rhombohedral Al1 N2 Sc1 (R3m, No. 160) by LAK (remark: doubtful) -> hole mass (harmonic mean over directions) 4.246 m_e
antifluorite lithium telluride, +2.4% uniaxial strain along [111], other dimensions held by mBJ -> hole mass (harmonic mean over directions) 0.601 m_e
cubic B4 N3 P1 (P4̄3m, No. 215) by DFT (LDA) -> hole mass (harmonic mean over directions) 0.420 m_e, energy of mixing from BP and BN in the F-43m structure 487.7 meV/atom
β-strontium cyanamide, +1.6% biaxial strain in the (0001) plane, other dimensions held by mBJ -> hole mass (harmonic mean over directions) 1.094 m_e
rhombohedral boron subphosphide (B₆P) (R3̄m, No. 166), +2.4% biaxial strain in the (0001) plane, other dimensions held by DFT-PBEsol (remark: doubtful) -> hole mass (harmonic mean over directions) 0.700 m_e
cubic boron nitride (BN) (F4̄3m, No. 216) by DFT-PBEsol -> hole mass (harmonic mean over directions) 0.518 m_e, shear modulus (Hill average) 388.5 GPa, Young's modulus (Hill average) 873.3 GPa, elastic constant C11 792.7 GPa, elastic constant C12 184.3 GPa, elastic constant C44 457.5 GPa; vs experimental value: shear modulus = 409 GPa (cubic), Young's modulus = 909 GPa (cubic (c-BN)), C11 = 820 GPa (cubic (c-BN)), C12 = 190 GPa, C44 = 480 GPa (cubic)
corundum-type indium(III) sulfide by DFT (LDA) -> hole mass (harmonic mean over directions) 0.646 m_e
KO3Br (R3m) by DFT-PBEsol -> hole mass (harmonic mean over directions) 1.353 m_e